Compound	Symmetry	System	Functional	Average volume per atom [Å3/atom]	measured
delta-tantalum mononitride	Fm-3m	-	DFT (PBEsol)	10.5	TaN (P6/mmm): volume = 11.31 Å³/atom (diffraction)
tetragonal HfV3O8	P-4m2	-	PW91	11.8	-
galena (PbS)	Fm-3m	+0.75% uniaxial strain along [001]	PET-OMat-S (machine-learned potential)	27.2	unstrained PbS (Fm-3m): volume = 25.91 Å³/atom (150 K, diffraction)
trigonal zinc silicon nitride	P3m1	-	CHGNet 0.3.0 (machine-learned potential)	10.8	-
orthorhombic Zn3SeTe2	C222	-	PET-OMat-S (machine-learned potential)	24.8	-
tetragonal BaNiS2	P4/nmm	-	DFT (PBEsol)	20.7	volume = 21.82 Å³/atom (diffraction)
monoclinic ordered AlP0.75As0.25	Cm	uniaxial [010] strain of -2.4%	DFT (PBE)	21.2	-
Sr2HfRuO6	P4/mmm	-	DFT (PBE)	13.4	-
rhombohedral NiAgAl2	R3m	biaxial ε∥ = +3%, (0001) plane	DFT (PBE)	15.7	-
sudburyite (palladium monoantimonide)	P63/mmc	-	SevenNet-0 (machine-learned potential)	21.1	volume = 20.10 Å³/atom (diffraction)
orthorhombic NiCu	Cmmm	-	DFT (PBE)	11.4	-
orthorhombic Gd2AgSiP	Cmc21	-	PBE+U	23.1	-
monoclinic nickel(II) tungstate	P2/c	uniaxial [001] strain of -3.6%	DFT (PBEsol)	10.3	unstrained NiWO4 (P2/c): volume = 10.65 Å³/atom (diffraction)
trigonal Te	P3121	+2.4% biaxial strain in the (0001) plane	DFT-LDA	31.8	unstrained Te (P3121): volume = 33.94 Å³/atom (diffraction)
orthorhombic MnCoNi2	Pmmm	uniaxial [001] strain of -0.5%	DFT (PBEsol)	10.6	-
rhombohedral LaSc2FeO6	R32	-	SevenNet-0 (machine-learned potential)	12.8	-
α-cristobalite silicon dioxide	-	-	DFT (PBEsol)	14.9	volume = 14.27 Å³/atom (diffraction)
rhombohedral HgZnSeTe	R3m	-	DFT (PBEsol)	22.7	-
hexagonal VMo2N3	P-6m2	-	MACE-MPA-0 (machine-learned potential)	9.6	-
hexagonal LiRu3Si2	P6/mmm	-	PET-OMat-S (machine-learned potential)	15.7	-
orthorhombic MoVC2	Pmma	biaxial ε∥ = +0.5%, (010) plane	DFT (PBE)	10.0	-
CsCl-type ScRu	-	biaxial ε∥ = +2%, (111) plane	DFT-LDA	15.8	unstrained ScRu (Pm-3m): volume = 16.43 Å³/atom (diffraction)
VCuO4	Imma	+3% uniaxial strain along [001]	r2SCAN meta-GGA	11.1	-
orthorhombic ordered AlAs0.25Sb0.75	Amm2	-	DFT (PBEsol)	27.7	-